HSE06+D3 run on CIP (Pmmn) finished: volume = 36.9 Å³/atom
PET-OMat-S (machine-learned potential) run on MnCoCl3I (P1) (remark: not the ground state) finished: volume = 33.9 Å³/atom
rVV10 run on C₄H₇BrINS₂ (Cc, monoclinic), under 6 GPa (remark: doubtful: the cell isn't fully relaxed) finished: volume = 11.3 Å³/atom; vs lab value: C4H7BrINS2 (Cc) at ambient pressure: volume 14.56 Å³/atom (293 K, diffraction)
PET-OMAD-S (machine-learned potential) run on RhAl (P213) finished: volume = 13.6 Å³/atom
DFT-r2SCAN run on TaVIr10 (Imm2), +1.2% biaxial strain in the (001) plane finished: volume = 14.6 Å³/atom
LAK run on Ru₂SrSe₆ (P3̄1m, trigonal) finished: volume = 23.8 Å³/atom
r2SCAN+SOC run on Cu₂SiTe₃ (Imm2, orthorhombic) finished: volume = 26.1 Å³/atom
DFT-r2SCAN run on GaAl₆ScN₈ (P3m1, trigonal), +2.4% uniaxial strain parallel to [0001] finished: volume = 11.2 Å³/atom
DFT-r2SCAN run on Fe₅ZrTi₄ (P4/mmm, tetragonal), under 6 GPa finished: volume = 12.9 Å³/atom
DFT (LDA) run on LiH₂OCl (Pmma, orthorhombic) finished: volume = 10.1 Å³/atom; vs lab value: LiH2OCl (Cmcm): volume 11.26 Å³/atom (173 K, diffraction)
SCAN+rVV10 run on AsSbSeTe₂ (R3m, rhombohedral) finished: volume = 28.2 Å³/atom
DFT-PBEsol run on tungsten digermanide (I4/mmm, tetragonal) finished: volume = 14.9 Å³/atom
DFT-r2SCAN run on Co₄NbTi₂Ge₄ (Immm, orthorhombic), (010) plane strained biaxially by +1.5% finished: volume = 13.8 Å³/atom
DFT (LDA) run on BAl₃SbAs₃ (P3m1, trigonal) finished: volume = 21.5 Å³/atom
vdW-DF-cx run on Cs3SeO4F (I4/mcm) finished: volume = 21.4 Å³/atom
r2SCAN+D3(BJ) run on TaWS2Te2 (P3m1), -3.6% biaxial strain in the (0001) plane finished: volume = 20.8 Å³/atom